Ag16Ta15ReO48 in R-3 / DFT (r2SCAN) / volume 12.1 Å³ per atom
TiGe2O6 in C2/c, no. 15 / hybrid DFT (HSE06) / volume 12.9 Å³ per atom
Hf15RuSi16 in Cm, no. 8 / DFT (r2SCAN) / volume 16.7 Å³ per atom
2H delafossite AgAlO2 / r2SCAN+U+rVV10 / volume 10.9 Å³ per atom [experimental value: volume = 11.09 Å³/atom (diffraction)]
BiWO4 in Cmcm, no. 63 / r2SCAN+rVV10 / volume 13.5 Å³ per atom
fergusonite YNbO4 / r2SCAN+rVV10 / volume 12.2 Å³ per atom [experimental value: volume = 12.22 Å³/atom (diffraction)]
Cd24Zn7CrO32 in Cm, no. 8 / DFT (r2SCAN) / volume 15.1 Å³ per atom
CaMg3Zn12S16 in I-43m, no. 217 / DFT (r2SCAN) / volume 20.7 Å³ per atom
SmPd3Te4 in Pm-3n / DFT (r2SCAN) / volume 26.5 Å³ per atom
Rb2(SH)I in P21/m, no. 11 / r2SCAN+rVV10 / volume 34.6 Å³ per atom
Cu2Al2Te3Se in C2 / DFT (r2SCAN) / volume 25.8 Å³ per atom
cubic CdO2 in Pa-3, no. 205 / hybrid DFT (HSE06) / volume 12.5 Å³ per atom
In18Mo2TeO36 in P-3 / hybrid DFT (HSE06) / volume 12.2 Å³ per atom
Nd2Ta2O7Cl2 in C2/m, no. 12 / DFT (r2SCAN) / volume 14.7 Å³ per atom
TiO in Fm-3m / DFT (r2SCAN) / volume 9.9 Å³ per atom [experimental value: volume = 9.11 Å³/atom (diffraction)]
Hf2NbC2 in C2/c / DFT (PBEsol) / volume 14.1 Å³ per atom
Zn(C4H6N2)(HPO3) in P21/c, no. 14 / r2SCAN+rVV10 / volume 10.5 Å³ per atom
ZnGa2GeN4 in Pmn21 / r2SCAN+rVV10 / volume 11.3 Å³ per atom
half-Heusler ThPtSn / hybrid DFT (HSE06) / volume 25.9 Å³ per atom
Ta3TeI3Br4 in P3m1 / rev-vdW-DF2 / volume 29.2 Å³ per atom
LiY3Ga2 in P-3m1, no. 164 / DFT (r2SCAN) / volume 23.2 Å³ per atom
Y7Zr8TaN16 in P-1 / DFT (r2SCAN) / volume 12.9 Å³ per atom
Cu2ZnSiTe2Se2 in P1 / HSE06+D3 / volume 22.9 Å³ per atom
V3Mo2B6 in Cmmm / DFT (r2SCAN) / volume 9.2 Å³ per atom